Simulation summary

Sc(CN<sub>2</sub>)F (space group Pmmm, #47) | HSE06 | calculated energy band gap 4.06 eV
NaBaP (space group P-62m) | evGW0 | calculated energy band gap 1.91 eV
barium zirconium borate (BaZr(BO<sub>3</sub>)<sub>2</sub>) (space group R-3, #148) | HSE06 | calculated energy band gap 6.06 eV
SrPdS2 (space group Cmcm) | HSE06 | calculated energy band gap 1.32 eV
silver thioarsenate (Ag<sub>3</sub>AsS<sub>4</sub>) (space group I-42m, #121) | r2SCAN+rVV10 | calculated energy band gap 0.77 eV
AgZn<sub>2</sub>AlTe<sub>4</sub> (space group I-42m, #121) | HSE06 | calculated energy band gap 2.01 eV
BaAl2Si2 (space group I4/mmm) | r2SCAN | calculated energy band gap 0.00 eV
MnV3N4 (space group Pm-3m) | r2SCAN | calculated energy band gap 0.00 eV
LiMo3Se3 (space group P-3) | r2SCANh | calculated energy band gap 0.63 eV
WReP (space group F-43m) | HSE06 | calculated energy band gap 0.00 eV
ThGeS (space group I4/mmm) | HSE06 | calculated energy band gap 0.00 eV
Ag<sub>2</sub>S<sub>4</sub>O<sub>13</sub> (space group C2, #5) | HSE06 | calculated energy band gap 4.65 eV
Lu<sub>2</sub>Mn<sub>3</sub>Ru (space group P6<sub>3</sub>/mmc, #194) | r2SCAN | calculated energy band gap 0.00 eV
Rh<sub>4</sub>Pt<sub>4</sub>Sb (space group I4/mmm, #139) | r2SCAN | calculated energy band gap 0.00 eV
Li<sub>2</sub>CoO<sub>3</sub> (space group Cmc2<sub>1</sub>, #36) | r2SCAN+U | calculated energy band gap 1.65 eV
ScCr<sub>2</sub>F<sub>7</sub> (space group C2/m, #12) | r2SCAN+U | calculated energy band gap 3.11 eV
AgBi<sub>2</sub>CuSe<sub>4</sub> (space group Imma, #74) | HSE06 | calculated energy band gap 0.70 eV
BaPoO3 (space group R3c) | HSE06 | calculated energy band gap 3.36 eV
Ga<sub>3</sub>AsSe<sub>3</sub> (space group Cm, #8) | DD-r2SCANH with spin-orbit coupling | calculated energy band gap 1.50 eV; vs experiment: Ga2.25As0.75Se2.25 (alloy, sphalerite, F-43m): band gap = 1.7 eV (conductivity and Hall vs temperature)
RbAl(CN2)2 (space group I4/mcm) | HSE06 | calculated energy band gap 4.91 eV
NaInS<sub>2</sub> (space group P2, #3) | HSE06 | calculated energy band gap 0.77 eV; vs experiment: NaInS2 (R-3m): band gap = 2.3 eV
zirconium silicon selenide (ZrSiSe) (space group P4/nmm, #129) | HSE06 | calculated energy band gap 0.00 eV
triclinic niobium trisulfide | r2SCAN+rVV10 | calculated energy band gap 0.47 eV; vs experiment: band gap = 1.0 eV (photoconduction edge)
Li2PbGeO4 (space group I-42m) | r2SCAN | calculated energy band gap 3.33 eV
Rb2TiSb2S6 (space group P-3) | HSE06 | calculated energy band gap 1.76 eV
PbSnS<sub>2</sub> (space group Cm, #8) | HSE06 with spin-orbit coupling | calculated energy band gap 1.02 eV; vs experiment: PbSnS2 (Pnma): optical gap = 1.05 eV
lanthanum iodide (LaI<sub>3</sub>) (space group P-62m, #189) | PBEsol | calculated energy band gap 2.19 eV; vs experiment: LaI3 (Cmcm): band gap = 3.3 eV
MnH2 (space group P41212) | r2SCAN | calculated energy band gap 0.90 eV
LiAlSi<sub>2</sub>O<sub>6</sub> (space group I-4, #82) | HSE06 | calculated energy band gap 7.42 eV
AgIn<sub>3</sub>As<sub>2</sub>S<sub>2</sub> (space group P-4m2, #115) | HSE06 | calculated energy band gap 0.64 eV
Ba2MgCl6 (space group I4/m) | HSE06 | calculated energy band gap 5.71 eV
BaLa<sub>2</sub>ThO<sub>6</sub> (space group P-3m1, #164) | HSE06 | calculated energy band gap 4.54 eV